{"compound": "monoclinic LiFeBr₂I₂", "space_group": "C2", "system": "(001)-plane biaxial strain: +0.75%", "method": "SevenNet-0 (machine-learned potential)", "V/N [Å^3/atom]": 37.6}
{"compound": "tetragonal Hf₃Si₂", "space_group": "P4/mbm", "method": "DFT (PBEsol)", "V/N [Å^3/atom]": 17.6}
{"compound": "orthorhombic Cu₃CoPt₂Ni₂", "space_group": "Pmmm", "method": "DFT (PBEsol)", "V/N [Å^3/atom]": 12.0}
{"compound": "rhombohedral In₃Se₂", "space_group": "R-3m", "method": "SevenNet-0 (machine-learned potential)", "V/N [Å^3/atom]": 28.5}
{"compound": "MnPt6Ni", "space_group": "P4/mmm", "method": "r2SCAN meta-GGA", "remark": "doubtful", "V/N [Å^3/atom]": 14.7}
{"compound": "cubic SiH₄", "space_group": "I-43m", "method": "rVV10", "remark": "doubtful: two programs disagree under rVV10", "V/N [Å^3/atom]": 12.7}
{"compound": "rhombohedral Bi₂Sb₂STe₅", "space_group": "R3m", "system": "+1% uniaxial deformation along [11-20]", "method": "HSE06+D3", "V/N [Å^3/atom]": 32.0}
{"compound": "rhombohedral Ga₅N₄Sb", "space_group": "R3m", "system": "(0001)-plane biaxial strain: -0.5%", "method": "r2SCAN+rVV10", "V/N [Å^3/atom]": 14.3}
{"compound": "TiWRuCo3", "space_group": "R3m", "method": "MACE-MPA-0 (machine-learned potential)", "V/N [Å^3/atom]": 13.0}
{"compound": "tetragonal Pd₇Al", "space_group": "I4/mmm", "system": "(001)-plane biaxial strain: -0.8%", "method": "MACE-MPA-0 (machine-learned potential)", "V/N [Å^3/atom]": 15.1}
{"compound": "orthorhombic PdAuIn", "space_group": "Imma", "method": "r2SCAN meta-GGA", "V/N [Å^3/atom]": 20.8}
{"compound": "CoNiAl3", "space_group": "Imm2", "system": "-0.5% biaxial strain in the (100) plane", "method": "PET-OMat-S (machine-learned potential)", "V/N [Å^3/atom]": 13.3}
{"compound": "cubic MgPdNiIn", "space_group": "F-43m", "method": "r2SCAN-L", "V/N [Å^3/atom]": 15.8}
{"compound": "rhombohedral Se", "space_group": "R-3", "system": "at 1.5 GPa", "observed": "Se (R-3) at ambient pressure: volume = 27.51 Å³/atom (diffraction)", "method": "rev-vdW-DF2", "V/N [Å^3/atom]": 24.2}
{"compound": "AgCdInSe3", "space_group": "Cm", "system": "Cm order with 57% unlike pairs", "method": "DFT (PBEsol)", "V/N [Å^3/atom]": 27.7}
{"compound": "monoclinic V₂NiAs", "space_group": "P2₁/m", "method": "DFT (PBEsol)", "V/N [Å^3/atom]": 13.0}